DFT results

Task: estimate the optB88-vdW result for the CrSi2-type TaGe2(0001) surface (9.1 Å film).
Answer: work function 4.52 eV

Task: estimate the DFT-LDA result for the (100) surface of Ni2TlS2 in I4/mmm (5.6 Å film).
Answer: work function 4.67 eV

Q: What does DFT-LDA give for the (11-20) surface of InAlBi2 in R-3m (6.4 Å film)?
A: The work function is 4.32 eV.

Task: estimate the GGA-PBEsol result for a 2D form of Al2PbGeI2 (remark: doubtful).
Answer: work function 4.02 eV

Q: What does GGA-PBE give for the hexagonal close-packed Al(10-10) surface (9.9 Å film)?
A: The work function is 4.08 eV.
Measurements on Al (Fm-3m) find a work function of 4.1 eV (gate electrode metal).

Q: What does PBE+rVV10L give for a film with its surfaces parallel to the (100) planes of tantalum titanium silicide TaTiSi2 (about 10 Å thick (on the ordered crystal's own axes), with Zr for the outermost Ti)?
A: The work function is 3.96 eV.

Q: What does DFT-LDA give for a 2D form of Ta2SiS2 in R-3m, #166 (2 layers)?
A: The work function is 5.31 eV.

Q: What does GGA-PBE give for the (0001) surface of hcp Mg in P63/mmc (15.5 Å film)?
A: The work function is 3.75 eV.
Experimentally, it has a work function of 3.84 eV (hcp, (0001) face).

Q: What does r²SCAN give for the oP10-CrB4(0 1 0) surface (5.4 Å film)?
A: The work function is 5.87 eV.

Task: estimate the GGA-PBEsol result for a (0 0 1)-oriented surface of cobalt nickel silicide CoNiSi2 in P21, #4 (8.8 Å film).
Answer: work function 4.77 eV

Q: What does PW91 give for a (1 0 0)-oriented surface of palladium selenide PdSe2 in Pa-3, #205 (9.5 Å film)?
A: The work function is 4.80 eV.
Measurements on PdSe2 (puckered pentagonal layered, Pbca) find a work function of 4.88 eV (film, 20 layers, Kelvin probe force microscopy).

Task: estimate the GGA-PBEsol result for a (0 1 0)-oriented surface of HfIn intermetallic in Pnma, #62 (8.2 Å film).
Answer: work function 4.29 eV